Computed values

monoclinic ZnAl3GeN5 in #4 by r²SCAN -> modulus of rigidity 120 GPa, elastic modulus (E) 301 GPa
trigonal SnGe2Te3 in #156 by r²SCAN+rVV10 -> bulk modulus 27 GPa
tetragonal HgSn2Ge4SiAs2 in #119 by Meep, on r²SCAN -> extinction ratio of the wire-grid polariser at a wavelength of 365 nm 48.5 dB, wire-grid polarizer transmittance at 365 nm 60 %
hexagonal Ca2Mg2(CN2)N2 in #194 by HSE06 -> electronic contribution to the dielectric constant 4.10, frequency of the lowest-lying optic mode at the zone centre 26 cm⁻¹, highest Γ-point phonon frequency including LO–TO splitting 2285 cm⁻¹
La2HfTiO4N2 in Pc, start: r²SCAN by GW (G0W0@r²SCAN) -> calculated band-gap energy 3.6 eV
monoclinic SiO2 (silica) in #12 by r²SCAN -> modulus of rigidity 55 GPa, elastic modulus (E) 135 GPa [measured: SiO2 (P3121): shear modulus = 44.3 GPa (295 K, Voigt-Reuss-Hill average of measured elastic constants); SiO2 (amorphous, vitreous): Young's modulus = 73 GPa (298 K)]
triclinic Mg4HgCd2ZnSb16 in #1 by phonons at Γ and the response to a field (r²SCAN+rVV10) -> AMSET input static dielectric constant ε_0 13.8, effective PO phonon energy ħω_PO 13 meV
CdTe2 in Pa-3, temperature: 300 by Boltzmann equation in r²SCAN -> isotropic average of the lattice thermal conductivity tensor at 300 K (Boltzmann transport, r2SCAN meta-GGA) 0.71 W/m-K, lowest directional κ_L at 300 K (r2SCAN, phonon BTE) 0.71 W/m-K, max-to-min anisotropy ratio of the phonon thermal conductivity at 300 K from r²SCAN BTE calculations 1.00, mean relative phonon linewidth at 300 K (r2SCAN) 7.7 %
Hf3V in P63/mmc by PBEsol -> density 12.39 g/cc, ΔE vs. competing phases 183 meV atom⁻¹, N(E_F) 0.92 per eV per atom
tetragonal KMnTe2 in #119 by r²SCAN -> bulk modulus 23 GPa
A7 phosphorus in #166 by r²SCAN with the coupling to phonons -> Sommerfeld coefficient γ (r2SCAN, SOC-corrected where applicable) 0.48 mJ/(mol K²)
cubic TiMn3 in #225 by r²SCAN -> formation enthalpy 0.0 eV per atom
orthorhombic VO2F (vanadium dioxyfluoride) in #62, (201) surface by r²SCAN+rVV10 -> surface formation energy 0.3 J/m²
HgPbSb in P-6m2 by r²SCAN, intrinsic part, bands filled at 300 K -> spin Hall conductivity (r2SCAN) 348 ħ/e S/cm, SHC for spin along the spin-current direction (r2SCAN) 127 ħ/e S/cm
trigonal PtSi2S6 in #162, temperature: 300 by r²SCAN+rVV10 -> lattice thermal conductivity along [001] at 300 K obtained by solving the BTE with r2SCAN force constants 2.44 W/m-K
hexagonal CuO (cupric oxide) in #180 by r²SCAN+U with independent particles and r²SCAN+U's gap, where absorption reaches 1 per μm (remark: by direct transitions alone, 0.33 eV above the indirect gap) -> optical absorption edge taken at α = 1 μm⁻¹ 1.44 eV